Simulation summary

Compound; Space group; System; Functional; Remark; Result; measured
GeSiO4; Cmmm; +0.5% uniaxial strain along [100]; rigid-ion Morse (force field); -; volume 8.9 Å³/atom; -
AuInSeTe; R3m; +2.4% uniaxial strain along [0001], other dimensions held; rVV10; -; "electronic density of states near the Fermi level (within about 0.2 eV) 0.237 states/eV per atom; mean magnitude of the group velocity on the Fermi surface 4.353 10⁵ m/s"; -
Cu2Ir; P-3m1, trigonal; (0001) plane strained biaxially by -3%; DFT-PBE; -; "lattice parameter a 2.583 Å; lattice parameter c 6.530 Å; ρ 14.05 g/cc; mean NN distance 2.561 Å; minimum distance from Cu to its nearest neighbors 2.549 Å; distance from Cu to its farthest first-shell neighbor 2.684 Å"; -
TiGeO4; F-43m, cubic; at 3 GPa; rigid-ion Morse (force field); without LO-TO splitting; maximum zone-center phonon frequency (no LO-TO splitting) 1087 cm⁻¹; -
P-gold monobromide; -; (001) plane strained biaxially by -1.6%; PBE+D3(BJ); -; "lattice parameter a 4.138 Å; lattice parameter c 12.60 Å; ρ 8.527 g/cc; mean NN distance 2.494 Å; minimum distance from Au to its nearest neighbors 2.494 Å; distance from Au to its farthest first-shell neighbor 2.494 Å"; "unstrained AuBr (P42/ncm): a = 4.296, c = 12.146 Å (diffraction); unstrained AuBr (tetragonal): density = 8.2 g/cm³ (298 K)"
iron sulfarsenide; P2_1/c, monoclinic; ε_biax = -4.5% in the (100) plane, all other strains zero; DFT-PBE; doubtful; electron band mass 2.09 mₑ; -
VPt3; Pm-3m; -1.5% biaxial strain in the (111) plane; DFT-PBE; -; "electronic density of states near the Fermi level (within about 0.2 eV) 1.098 states/eV per atom; mean magnitude of the group velocity on the Fermi surface 2.592 10⁵ m/s; spin polarisation of the electronic states near the Fermi level 72.45 %; largest single-site spin moment (m_max) 1.424 μ_B; energy difference ΔE with respect to the unstrained lattice 10.53 meV/atom; ⟨σ∥⟩ (tension positive) -7.663 GPa"; unstrained VPt3 (phase not stated): ordered moment = 1 μB (for V, 1.7 K, atomically ordered)
PbSiCSn; Pmm2, orthorhombic; +1% strain applied along the [010] axis; rev-vdW-DF2; -; "distance from Si to its farthest first-shell neighbor 1.836 Å; mean lateral strain ε_lat -0.156 %"; -
lanthanum yttrium oxide; P3m1, trigonal; -2.25% strain applied along the [1-100] axis; PBE0; doubtful: the k-points may have missed a band edge, or a crossing of bands; calculated Eg 6.32 eV; -
Al3Ga4N4As3; Cm, monoclinic; -; DFT-PBEsol; -; volume 15.1 Å³/atom; -
copper gallium disulfide; P3m1, trigonal; (0001) plane strained biaxially by -1.5%; DFT-PBE; doubtful; energy difference ΔE with respect to the unstrained lattice 4.042 meV/atom; -
Sn2PbO3; P4/nmm, tetragonal; +1.5% strain applied along the [001] axis; PBE0@PBE; -; calculated direct gap Eg,dir 2.679 eV; -
ordered Ti0.5Zr0.5S2; P3m1, trigonal; +1.5% strain applied along the [11-20] axis; GLLB-SC; doubtful; electron band mass 1.02 mₑ; -
Sn3GeSi2N8; Pm, monoclinic; +0.75% strain applied along the [010] axis; PET-OMat-S (machine-learned potential); -; volume 13.9 Å³/atom; -
ordered Cd0.2Mg0.8O; I-4m2, tetragonal; -; r²SCAN+rVV10; doubtful; orientationally averaged effective hole mass (harmonic average) 1.611 mₑ; -
cuprite dicopper oxide; -; -; RPBE; without LO-TO splitting; maximum zone-center phonon frequency (no LO-TO splitting) 584 cm⁻¹; highest zone-centre phonon = 605 cm⁻¹ (cuprite, single crystal, infrared reflectance with Kramers-Kronig transformation)
HfTaN2; Amm2; +1% uniaxial strain along [001]; PET-OMat-S (machine-learned potential); -; "energy difference ΔE with respect to the unstrained lattice 1.504 meV/atom; uniaxial stress (+ tensile, − compressive) 4.310 GPa"; -
Ca4SbBiO; I4mm; -; DFT-PBEsol; -; calculated Eg 0.89 eV; -
alpha-B; R-3m; -0.8% biaxial strain in the (10-10) plane; GW (G0W0 from PBE); -; calculated Eg 1.87 eV; unstrained B (phase not stated): band gap = 1.56 eV (indirect, extrapolated to 0 K, optical absorption)
ordered InTe0.5Se0.5; P4/mmm, tetragonal; at 3 GPa; DFT-r2SCAN; -; volume 24.7 Å³/atom; -
TaNbW2Mo2; Amm2; +1.6% biaxial strain in the (100) plane, other dimensions held; DFT-PBE; -; electronic density of states near the Fermi level (within about 0.2 eV) 0.492 states/eV per atom; -
SnSSe; -; sheet, +2.4% biaxial strain in its plane; SCAN; -; "energy difference ΔE with respect to the unstrained lattice 12.91 meV/atom; avg. in-plane σ2D (tension > 0) 2.039 N/m"; -
Fe8Lu2Si; Amm2, orthorhombic; -; DFT-PBE; -; "lattice parameter a 3.916 Å; b 16.06 Å; lattice parameter c 5.009 Å"; -
GeTe; -; sheet; rev-vdW-DF2; doubtful; electron band mass 0.11 mₑ; -
As3N5; Imm2, orthorhombic; (100) plane strained biaxially by +2.4%; PBEsol+D3(BJ); doubtful; orientationally averaged effective hole mass (harmonic average) 1.410 mₑ; -
WTaSe2Te2; P3m1, trigonal; -; PBE+D3(BJ); -; formation energy from the elements -0.42 eV atom⁻¹; -
YLaN2; P4/mmm, tetragonal; -; AM05; doubtful; electronic density of states near the Fermi level (within about 0.2 eV) 0.085 states/eV per atom; -
CaCd2Sb2; P-3m1; on the lattice of CaMn2Sb2; PET-OMat-S (machine-learned potential); -; lowest ω_opt(Γ) (< 0 if imaginary) 49.63 cm⁻¹; -
CdHgSe2; P-4m2; -; DFT-PBE; -; volume 30.2 Å³/atom; -
Mo3W4; I4mm, tetragonal; -; MACE-MPA-0 (machine-learned potential); -; formation energy from the elements 0.36 eV atom⁻¹; -
SnGa2Ti2Ge; P4mm, tetragonal; -; SevenNet-l3i5 (machine-learned potential); -; bulk elastic modulus 84 GPa; -
ordered Ge0.25Si0.75O2; Immm, orthorhombic; -; PBE0@PBE; -; calculated direct gap Eg,dir 6.637 eV; -